Formula & Space group & Case & experiment & Functional & Remark & Highest optical phonon frequency at Γ [1/cm] \\
\hline
AgCdCuS₄Sn & I4̄, tetragonal & - & - & GAM & without LO-TO splitting & 309 \\
BaBr₆Ni & R3̄m, rhombohedral & - & - & PET-OMAD-S (machine-learned potential) & without LO-TO splitting & 262 \\
Ti₄Zn & I4/mmm, tetragonal & +2.4% biaxial strain in the (100) plane, other dimensions held & - & r2SCAN & without LO-TO splitting & 223 \\
Pt₂RhZn & P4/mmm, tetragonal & - & - & optB88-vdW & without LO-TO splitting & 216 \\
ZnAs2 & Pna21 & on the lattice of ZnP2 & - & HSE06 & without LO-TO splitting & 349 \\
Tl3SbS3 & R3m & - & highest zone-centre phonon 326 cm⁻¹ (powder, 77 K, infrared absorption) & PBEsol & without LO-TO splitting & 303 \\
WPt2 & Immm & at 4 GPa & - & HISS & without LO-TO splitting & 205 \\
CoHf₂ & P3̄m1, trigonal & on the lattice of Hf2Ru & - & SevenNet-l3i5 (machine-learned potential) & without LO-TO splitting & 130 \\